First-principles data

Within r2SCAN, cubic Rh3Ce4 (space group I-43d, no. 220) (remark: the magnetic order is undecided) is found to have a maximum magnetic moment on an individual atom of 0.81 μB, a μ_0M_s of 0.24 T, a magnitude of the spin polarisation of the Fermi-level density of states of 71 % and a lowest energy among non-FM spin configurations, referenced to FM of 3 meV per magnetic atom.
hexagonal AlZn (space group P63/mmc, no. 194) (wavelength: 633, thickness: 10) was studied in PBEsol, where its ⟨σ_abs⟩/V over the 400–700 nm band for a small sphere in H₂O equals 2.8 μm² per μm³, its ⟨σ_abs⟩/V over the 700–1350 nm band for a small sphere in H₂O equals 0.9 μm² per μm³ and its mean imaginary relative permittivity ε″ due to interband transitions in the 800–2500 nm range equals 98.6.
Within r2SCAN, CaPbSe2 (space group R-3m) is found to have a static k value of 29.1.
Li4CuBeGe2 (space group P-6m2) was studied in isotropic Eliashberg theory in PBEsol, where its Tc (isotropic Migdal–Eliashberg) equals 0.0 K.
orthorhombic SbSBr (space group Pnma, no. 62) was studied in r2SCAN+rVV10, where its CBM effective mass equals 0.48 m₀.
trigonal ThLi2Cl6 (space group P-31m, no. 162) was studied in r2SCAN, where its volume equals 24.3 A^3/atom.
Within r2SCAN+rVV10 with independent particles and HSE06's gap, where absorption reaches 1 per μm, tetragonal ZnNaP (space group P4/nmm, no. 129) is found to have a photon energy at which the absorption coefficient reaches 1 μm⁻¹ of 2.33 eV.
Within r2SCAN, cubic PtLiTe (space group F-43m, no. 216) is found to have a ρ_calc of 9.35 g/cm³, a formation energy ΔEcp relative to the most competing phases of 64 meV per atom, a cohesive energy of the solid of 3.85 eV atom⁻¹ and a N(EF) of 0.45 per eV per atom.
Within vdW-DF3-opt2, α-SnS (space group Pnma) is found to have a theoretical minimum direct band gap of 0.90 eV. Experiment gives SnS (Pnma) a smallest direct gap of 1.5 eV (orthorhombic alpha).
Within r2SCAN, defect chalcopyrite Ga2HgS4 is found to have a ρ_calc of 4.85 g/cm³, a formation energy ΔEcp relative to the most competing phases of -28 meV per atom and a cohesive energy of the solid of 3.24 eV atom⁻¹. As measured, it has a density of 5 g/cm³ (defect chalcopyrite).
Within r2SCAN, cubic perovskite TaThN3 is found to have a theoretical minimum direct band gap of 0.40 eV.
Within PBEsol, tetragonal Ru2CaAs2 (space group I4/mmm, no. 139) is found to have a theoretical band gap of 0.00 eV.